DFT (PBEsol) run on sodium copper phosphide Na3Cu3P2 (space group R-3m, rhombohedral) (remark: without LO-TO splitting) finished: highest Γ-point phonon frequency = 397 cm-1
r2SCAN+rVV10 run on LiCaLaCl6 (space group P3) (remark: without LO-TO splitting) finished: highest Γ-point phonon frequency = 255 cm-1
r2SCAN+rVV10 run on ScOF (space group Pmmn) (remark: without LO-TO splitting) finished: highest Γ-point phonon frequency = 626 cm-1
DFT (r2SCAN) run on sodium lutetium tungsten oxide Na5LuW4O16 (space group C2/m, monoclinic) (remark: without LO-TO splitting) finished: highest Γ-point phonon frequency = 983 cm-1; vs experiment: Na5LuW4O16 (I41/a): highest zone-centre phonon = 935 cm⁻¹ (powder, ATR-FTIR)